Simulation summary

Cu2Pt2Co in R3m, #160, (11-20)-oriented surface, 6.7 Å thick film by PBEsol => density of states within about 0.2 eV of the Fermi level 0.880 states/eV per atom, spin polarisation near the Fermi level -41.02 %, largest spin moment on one atom 1.954 μB
B11 AuTi, (100)-oriented surface, 6.6 Å thick film by r2SCAN+SOC => density of states within about 0.2 eV of the Fermi level 1.014 states/eV per atom
Mo5W4Ta in P4/mmm, #123, (101)-oriented surface, 12.4 Å thick film by LDA (remark: doubtful) => density of states within about 0.2 eV of the Fermi level 0.697 states/eV per atom
Ni3Co in P4/mmm, #123 by LDA => density of states within about 0.2 eV of the Fermi level 1.201 states/eV per atom, mean Fermi velocity 2.832 10⁵ m/s, spin polarisation near the Fermi level -69.96 %, largest spin moment on one atom 1.663 μB [lab value: Ni3Co (alloy, Fm-3m): ordered moment 1.9 μB (for Co, neutron diffuse scattering)]
Ni2CoRu in R-3m, #166, (11-20)-oriented surface, 7.6 Å thick film by PBEsol+SOC => density of states within about 0.2 eV of the Fermi level 1.571 states/eV per atom, largest spin moment on one atom 1.883 μB, largest orbital moment on one atom, in size 0.088 μB
Ca2MgPd2 in Immm, (010) surface, 11.7 Å film by HSE06 => density of states within about 0.2 eV of the Fermi level 0.389 states/eV per atom
CoRuTiGe in F-43m, #216 by HISS => density of states within about 0.2 eV of the Fermi level 0.232 states/eV per atom, spin polarisation near the Fermi level 100 %, largest spin moment on one atom 1.564 μB
Ga3Pt2Sc3 in P-62m, #189, (10-10)-oriented surface, 12.2 Å thick film by HSE06 => density of states within about 0.2 eV of the Fermi level 0.401 states/eV per atom
Al3Ti4, (0001)-oriented slab, t ≈ 11 Å, outermost Al atoms replaced with In by PBEsol => density of states within about 0.2 eV of the Fermi level 1.057 states/eV per atom, spin polarisation near the Fermi level 2.21 %, largest spin moment on one atom 0.326 μB
Ni3PtFe3Mn in P4mm, #99, (110)-oriented surface, 7.3 Å thick film by r2SCAN => density of states within about 0.2 eV of the Fermi level 0.668 states/eV per atom, spin polarisation near the Fermi level -49.80 %, largest spin moment on one atom 4.179 μB
GdB2 in P6/mmm, #191, (11-20)-oriented surface, 4.9 Å thick film by HSE06 => density of states within about 0.2 eV of the Fermi level 0.290 states/eV per atom, spin polarisation near the Fermi level 36.24 %, largest spin moment on one atom 7.134 μB
In4AgLa5 in P4/mmm, #123 by BEEF-vdW => density of states within about 0.2 eV of the Fermi level 0.911 states/eV per atom